| formula | space group | case | experiment | method | remark | result |
|---|---|---|---|---|---|---|
| ZnNiAgSr | R3m | - | - | PBEsol | - | volume per atom 21 A^3/atom |
| AgLi3SrBa3As4 | Cm | - | - | PET-MAD-S 1.6 (machine-learned potential) | - | E_form -1.1 eV/atom |
| Hf2CSn | R3m | - | - | PBEsol | - | E_form -0.8 eV/atom |
| Cu6In2N | Fm-3m | - | - | PBEsol | - | E_form 0.2 eV/atom |
| InTe | Immm | - | InTe (Fm-3m): volume 29.22 Å³/atom (diffraction) | r2SCAN | - | volume per atom 30 A^3/atom |
| SnBaLi2O4 | I-42m | - | - | DD-RSH-CAM | - | theoretical direct gap Eg,dir 6.165 eV |
| Ni2AuCa2 | Immm | at the lattice parameters of Ca2RhNi2 | - | AM05 | - | theoretical band gap 0.0 eV |
| Pt3TeS2Se3 | P3m1 | - | - | HSE06+D3(BJ) | doubtful: it relaxed to a cell whose proportions differ from the given one's by over 8% | E_form -0.5 eV/atom |
| SrPH | R3m | - | - | RPA@r²SCAN | - | E_form -0.9 eV/atom |
| Pt3Rh | P63/mmc | - | - | HSE06 | - | mean density of states in a window of roughly ±0.2 eV centred on EF 1.098 states/eV per atom |
| Sn3S5Se | P3m1 | - | - | HSE06+D3(BJ) | - | theoretical band gap 0.6 eV |
| Zn4HgSSe4 | I-4m2 | - | - | PET-OMAD-S+D3(BJ) (machine-learned potential) | - | E_form -0.5 eV/atom |
| PbLiAs | P4/nmm | - | - | PBEsol | - | GH 24.63 GPa; E_VRH 63.03 GPa; elastic constant C11 79.30 GPa; elastic constant C12 34.42 GPa; elastic constant C13 30.47 GPa; elastic constant C33 79.72 GPa |
| BaSr2Sc3Sn3H3 | R32 | - | - | PBEsol | - | minimum optical phonon frequency ω_min at the Γ point (imaginary modes negative) 57.36 cm^-1 |
| SnIn | Fddd | - | - | HSE06 | - | volume per atom 27 A^3/atom |
| Zr2As | I4/mmm | - | - | PBEsol | - | volume per atom 19 A^3/atom |
| NaCl-type HfC | - | +0.5% axial strain in the [110] direction | - | PET-OMat-S (machine-learned potential) | - | strain energy Es 0.362 meV per atom; axial stress under uniaxial loading (tensile positive) 1.883 GPa |
| LiBa4CuC2O10 | I-42m | +1.5% uniaxial strain along [100], other dimensions held | - | HSE06 | - | minimum optical phonon frequency ω_min at the Γ point (imaginary modes negative) -61.97 cm^-1 |
| HfSc2Au | P4/mmm | - | - | HSE06 | - | volume per atom 22 A^3/atom |
| MgCa7SeSTe6 | Pm | - | - | HSE06 | - | theoretical band gap 3.1 eV |
| PbTe | P63/mmc | - | PbTe (phase not stated): band gap 0.31 eV (300 K, at L point) | LDA | - | theoretical band gap 0.8 eV |
| Ag2BaSiSe4 | I-42m | - | - | r²SCAN+rVV10 | - | theoretical direct gap Eg,dir 1.327 eV |
| AlTa3 | Cmcm | - | - | PBEsol | - | volume per atom 17 A^3/atom |
| ZrTl2Cl4IBr | Cm | (001) biaxial strain, ε = +3% | - | PBEsol | - | strain energy Es 3.910 meV per atom; average of the two in-plane principal stresses (tension taken as positive) 0.631 GPa |